compound  symmetry  case  functional  calculated energy band gap [eV]  expt.
CsRbLiAlH6  P3m1  -  DFT-LDA  2.08  -
orthorhombic SrPdH4  Immm  applied [001]–[100] shear of +4.5%  evGW0@PBEsol  2.93  -
tetragonal Ti5ZnAl4  P4/mmm  -  r2SCAN+rVV10  0.00  -
Ba5SrZrO8  Immm  -  r²SCAN  3.06  -
trigonal ordered HfS0.5SeTe0.5  P3m1  -  TM  0.00  -
monoclinic HgSbO2F  P2_1/m  -  DD-r2SCANH+SOC  2.65  -
orthorhombic ordered SnS1.5Se0.5  Ima2  -  TASK  1.65  -
orthorhombic BaSi6N8O  Imm2  under biaxial strain of -2.4% in the (001) plane  r²SCAN  4.81  -
monoclinic BiSb3Te6  Cm  -  HISS  0.50  BiSb3Te6 (alloy, R-3m): band gap 0.17 eV (FTIR absorption edge)
ZnPbO3  R-3  -  HISS  2.17  -
rhombohedral MgHfN2  R-3m  -  DFT-LDA  1.11  -
monoclinic ordered NaScSe0.5Te1.5  C2  fixed Na2Ga2SeTe3 cell  HSE  2.77  -
Ga5Al2As4Sb3  R3m  -1% biaxial strain in the (10-10) plane  HISS  0.61  -
α-Ga2O3  R-3c  -1.2% biaxial strain in the (10-10) plane  HISS  5.94  unstrained Ga2O3 (α, corundum, R-3c): band gap 5.1 eV
orthorhombic CdSnPAs  I2_12_12_1  -  rSCAN  0.34  -
In7Zn2  P-31m  on the lattice of In7Pb2  GGA-PBEsol  0.00  -
rhombohedral ordered In1.5Al0.5Se3  R3  under biaxial strain of -0.75% in the (0001) plane  HSE  0.51  -
orthorhombic ordered Cd0.75Hg0.25S0.75Te0.25  Pmm2  -  GW (G0W0@HSE06)  1.13  -
SiP  P-3m1  +1% biaxial strain in the (0001) plane, other dimensions held  HSE06+D3(BJ)  1.08  unstrained SiP (Cmc21): band gap 1.71 eV
cubic Fe2NiGa  F-43m  -  HSE  0.00  -
rhombohedral ordered In0.4Ga0.2Al0.4Sb  R3m  at 2 GPa  HSE  0.67  -
monoclinic CaAgInSe3  Cm  -  HSE  1.29  -
orthorhombic AgAlSTe  I2_12_12_1  fixed AgGaSTe cell  GW (G0W0@HSE06)  2.23  -
tetragonal Co2AgSi2  P4/mbm  -  HSE  0.00  -